DFT results

Al₄O₅ in Cmcm, at 7.5 GPa by HSE06@PBE => calculated VBM–CBM gap 1.61 eV
Mg₂ZnO₃ in P3̄m1, -2% biaxial strain in the (0001) plane by rSCAN => calculated VBM–CBM gap 4.25 eV
Li₃SnC₂ in Imm2, at 8 GPa by HSE => calculated VBM–CBM gap 0.00 eV
LaAu₃SiAl in P2/m, -4.5% uniaxial strain along [100], other dimensions held by r2SCAN+D4 => calculated VBM–CBM gap 0.00 eV
CoBr₂ (cobalt(II) bromide), two-dimensional crystal, +2.4% uniaxial strain along a shortest lattice vector by WC => calculated VBM–CBM gap 0.00 eV
zincblende aluminum nitride by PBE0 => calculated VBM–CBM gap 5.29 eV [lab value: band gap = 5.34 eV (zincblende)]
ordered SnS₀.₅Se₁.₅ in P3̄m1, +0.5% biaxial strain in the (0001) plane by PBE+D3(BJ) => calculated VBM–CBM gap 0.48 eV
ordered Cd₀.₂₅Zn₀.₇₅O in P3m1 by r²SCAN => calculated VBM–CBM gap 0.59 eV [lab value: Cd0.25Zn0.75O (alloy, P63mc): band gap = 2.46 eV (film, near-band-edge luminescence)]
Zn₂Hg₄S₃Te₃ in P3m1, on the lattice of Cd2Hg4S3Te3 by GGA-PBE => calculated VBM–CBM gap 0.00 eV
InGa₅N₆ in R3 by r²SCAN => calculated VBM–CBM gap 1.90 eV
CdO (cadmium oxide) in P4₂/mnm by GGA-PBEsol => calculated VBM–CBM gap 0.00 eV [lab value: CdO (rock-salt, Fm-3m): band gap = 0.8 eV (298 K, indirect)]
marcasite-type ruthenium diphosphide by HSE => calculated VBM–CBM gap 1.20 eV [lab value: optical gap = 0.8 eV (298 K)]
B₄NPAs₂ in P4̄2m by r²SCAN => calculated VBM–CBM gap 0.38 eV
monoclinic Li2ZrO3 in C2/c by GGA-PBE => calculated VBM–CBM gap 3.94 eV [lab value: smallest direct gap = 5.5 eV (powder, UV-vis diffuse reflectance)]
zincblende aluminum phosphide, -0.8% biaxial strain in the (001) plane by HSE => calculated VBM–CBM gap 2.29 eV [lab value: unstrained AlP (zincblende, F-43m): band gap = 2.45 eV (298 K, indirect)]
MgLi in R3̄m, on the lattice of MgAg by GGA-PBE => calculated VBM–CBM gap 0.00 eV